First-principles data

crystal & space group & system & functional & calculated smallest direct gap [eV] & measured \\
\hline
rhombohedral KLaAsCl & #160 & - & PBE0@PBE & 3.427 & - \\
Ga3AlO6 & R3 & +1% biaxial strain in the (0001) plane & PBE0@PBE & 5.286 & Al0.5Ga1.5O3 (alloy, monoclinic beta, C2/m): band gap 5.15 eV (film, XPS energy loss onset) \\
trigonal ordered Sn$_{0.2}$Si$_{0.8}$C & #156 & biaxially strained by -3.6% in the (0001) plane & DFT-PBEsol & 2.010 & - \\
orthorhombic MgTeO$_4$ & #63 & - & DFT (LDA) & 1.426 & - \\